Experiment gives C17Fe5NiO16 (P-1) a = 9.029, b = 9.567, c = 15.599 Å (single crystal, 296 K, single-crystal X-ray diffraction, on the paper's own axes). When C₁₇Fe₅NiO₁₆ in P-1, no. 2 is calculated with HSE06+D3, the unit-cell parameter a is 8.954 angstrom, the lattice constant b is 9.475 angstrom, the unit cell dimension c is 15.36 angstrom, the mass density is 2.284 g cm⁻³ and the average distance from each atom to its closest neighbor is 1.260 angstrom.
When In₃Ga₃PAs₅ in R3, no. 146 is calculated with r2SCAN, the unit-cell parameter a is 7.141 angstrom, the unit cell dimension c is 20.49 angstrom, the mass density is 5.281 g cm⁻³, the average distance from each atom to its closest neighbor is 2.493 angstrom, the shortest P–neighbor distance in the first coordination shell is 2.440 angstrom and the longest P bond length in the first coordination shell is 2.581 angstrom.
We ran r2SCAN on Ti₃Cu₂AgS₈ in R-3m, no. 166 and found that its unit-cell parameter a is 7.059 angstrom, its unit cell dimension c is 17.83 angstrom, its mass density is 4.112 g cm⁻³ and its average distance from each atom to its closest neighbor is 2.321 angstrom.
When TaWN₂ in Imm2, no. 44 is calculated with r2SCAN, the unit-cell parameter a is 2.905 angstrom, the lattice constant b is 11.50 angstrom, the unit cell dimension c is 5.012 angstrom, the mass density is 15.59 g cm⁻³ and the average distance from each atom to its closest neighbor is 2.203 angstrom.